Calculated properties

Crystal  Symmetry  System  lab value  Method  Remark  Volume [Å³/atom]
ScGaAl2N4  P-42m  -  -  MACE-MPA-0 (machine-learned potential)  -  11.8
Ta4Mo  R-3m  -  -  optB86b-vdW  -  17.4
ZnYGaSe2STe  P1  -  -  r²SCAN  doubtful: it relaxed to a cell whose proportions differ from the given one's by over 8%  27.8
Ba2LaLuPd4P4  C2/m  -  -  MACE-MPA-0 (machine-learned potential)  -  22.1
Sr2PtCuP2  Amm2  -  -  SevenNet-0 (machine-learned potential)  -  21.7
CsKNa3H5  Cm  -  -  DFT-LDA  -  17.4
Zr6WPt  I4/mmm  at 4.5 GPa  -  AM05  -  19.3
MgZnO2  P-6m2  at 1.5 GPa  -  GGA-PBEsol  -  11.1
hexagonal WC  P-6m2  +2.4% uniaxial strain along [0001]  unstrained WC (P-6m2): volume = 10.38 Å³/atom (diffraction)  optPBE-vdW  -  10.8
Sn4SSeTe2  R3m  +3.6% biaxial strain in the (11-20) plane  -  PET-OMat-S (machine-learned potential)  -  31.1
CrCo3  Pm-3m  -  -  PET-OMat-S (machine-learned potential)  -  10.7
Al3BAs4  R3m  -  -  HSE  -  20.6
GaN  Cmc21  -  GaN (P63mc): volume = 11.52 Å³/atom (diffraction)  GGA-PBEsol  -  11.4
InGa2P3  I-4m2  -  -  GGA-PBEsol  -  21.8
Fe5Ge  P-3m1  -  -  optPBE-vdW  -  11.8
Lu2PbI2  R-3m  -0.75% biaxial strain in the (0001) plane  -  optB88-vdW  -  34.4